Calculated properties

Q: What does N12 give for tetragonal Pb1 Sb4 Sn1 Zn2 (space group I-4)?
A: The volume is 32 Å³ per atom.

Task: estimate the r²SCAN result for Zr4CuRh (space group P4/mmm).
Answer: volume 19 Å³ per atom

Q: What does PBEsol+D3(BJ) give for tetragonal K1 Li1 Se1 (space group P4/nmm) (at a pressure of 1.5 GPa)?
A: The volume is 21 Å³ per atom.
When K1 Li1 Se1 (P4/nmm) at ambient pressure is measured, the volume is 24.62 Å³/atom (diffraction).

Task: estimate the r2SCAN+D3(BJ)-ATM result for monoclinic K1 Li1 O2 Tl2 (space group Cm).
Answer: volume 21 Å³ per atom